First-principles data

monoclinic NbTaP2 [Cm] | PBEsol | volume per atom 15.5 Å3/atom
tetragonal SnPbCu2Se4 [I-4] | PBE | volume per atom 27.6 Å3/atom
fcc indium metal | r²SCAN | computed bandgap 0.00 eV; vs experiment: In (I4/mmm): band gap = 0 eV (a metal, no gap)
tetragonal PtMnSb [P4/nmm] | PBEsol | net magnetic moment μ 1.24 μB per atom; vs experiment: PtMnSb (C1b, F-43m): saturation moment per atom = 1.38 μB (0 K, slowly cooled from 850 C, ordered)
cubic perovskite barium metatitanate | LDA | average electron effective mass 0.54 m_0; vs experiment: BaTiO3 (P4mm): electron mass = 6.5 m_e (n-type)
HfTi3O8 [Cmmm], +1.5% biaxial strain in the (010) plane | PET-OMat-S (machine-learned potential) | volume per atom 11.5 Å3/atom
tetragonal barium aluminum tantalate [P4/mmm] | r²SCAN (remark: doubtful) | average electron effective mass 0.44 m_0
SnGeO4 [Pmn21] | PBE (remark: doubtful: the differences between the cells may be largely numerical noise or rounding) | average electron effective mass 0.17 m_0
orthorhombic InPt2As [Pmn2_1] | PBE | electronic density of states near the Fermi level (within about 0.2 eV) 0.294 states/eV per atom
cubic perovskite rubidium magnesium trifluoride | WC | formation energy -3.26 eV/atom
hexagonal manganese monotelluride [P6_3/mmc], uniaxial strain ε = +2% along [11-20] | TPSS (remark: not the ground state) | net magnetic moment μ 1.96 μB per atom
InGaAlAs3 [P3m1] | GFN1-xTB (tight binding) | volume per atom 23.8 Å3/atom
rhombohedral Ta2Si3C3Sn2 [R3m] | r2SCAN+rVV10 | electronic density of states near the Fermi level (within about 0.2 eV) 0.562 states/eV per atom
monoclinic TiHf2WS5Se3 [Pm] | rev-vdW-DF2 | electronic density of states near the Fermi level (within about 0.4 eV) 0.471 states/eV per atom
cubic TiNiSb [F-43m], using the NiMnSb cell parameters | PBEsol | lowest q = 0 optical phonon frequency ν_opt (minus sign if imaginary) 225.4 cm-1
ZnTe [P3m1] | PBE | directionally averaged hole effective mass (harmonic mean) 0.189 m_0; vs experiment: ZnTe (zincblende, F-43m): hole mass = 0.65 m_e (300 K)
InGa2As3 [P63mc] | GFN1-xTB (tight binding) | Hill-averaged shear modulus G_H 24.44 GPa | Young's modulus (Voigt–Reuss–Hill average) 64.47 GPa | c11 92.96 GPa | c12 43.39 GPa | c13 34.81 GPa | c33 124.5 GPa
orthorhombic Nb3Ta2C5 [Amm2] | PBE | theoretical density 10.02 g/cm³ | ⟨d_NN⟩ 2.270 angstrom | lattice parameter a 2.875 angstrom | lattice constant b 15.28 angstrom | lattice constant c 5.289 angstrom | average C-site bond length (6 nearest neighbors) 2.275 angstrom
L11 NiCu [R-3m] | EAM (force field) | volume per atom 11.3 Å3/atom
cubic BiCsO3 [Pm-3m], uniaxial strain ε = -1.6% along [001] | LDA | computed bandgap 0.00 eV
Ti6ZnAlC2 [P4/mmm] | r²SCAN | electronic density of states near the Fermi level (within about 0.2 eV) 0.569 states/eV per atom
SnSi2O6 [C222] | HSEsol | computed E_g^dir 5.078 eV
tetragonal ZnCu2O4 [I4_1/a], ε_biax = -0.5% in the (110) plane | PBEsol | volume per atom 10.2 Å3/atom
monoclinic Al5PAs4 [Cm], using the Ga5PAs4 cell parameters | r²SCAN | ⟨d_NN⟩ 2.419 angstrom | average Al-site bond length (4 nearest neighbors) 2.435 angstrom
monoclinic Th2N2BrCl [P2_1/m], ε_biax = -3% in the (001) plane | r²SCAN | lattice parameter a 7.135 angstrom | lattice constant b 3.972 angstrom | lattice constant c 8.360 angstrom | theoretical density 8.514 g/cm³ | ⟨d_NN⟩ 2.610 angstrom | min. Br–1NN distance 3.263 angstrom
monoclinic hafnium germanate [Pc] | r²SCAN (remark: doubtful: it includes the strain energy of another functional's geometry) | formation energy -2.84 eV/atom
orthorhombic Ti2CaBaO6 [Amm2], using the BaSrTi2O6 cell parameters | PBEsol (remark: without LO-TO splitting) | highest optical phonon frequency at Γ 783 cm-1
hexagonal TaCo6GeSi [P-6], magnetic moments reversed on every other (0001) plane | LDA (remark: doubtful: it includes the strain energy of another functional's geometry) | energy relative to the ferromagnetically initialized state -1.71 meV per Co atom
PtAl3 [C2/m] | LDA | electronic density of states near the Fermi level (within about 0.2 eV) 0.327 states/eV per atom
1T-hafnium(IV) sulfide [P-3m1] | LDA (remark: without LO-TO splitting) | highest optical phonon frequency at Γ 335 cm-1; vs experiment: highest zone-centre phonon = 338 cm⁻¹ (Raman at room temperature)
monoclinic LuLaS3 [C2/m] | PBEsol | formation energy -2.02 eV/atom
L21 CrCo2Si | PET-OMat-S (machine-learned potential) (remark: without LO-TO splitting) | highest optical phonon frequency at Γ 303 cm-1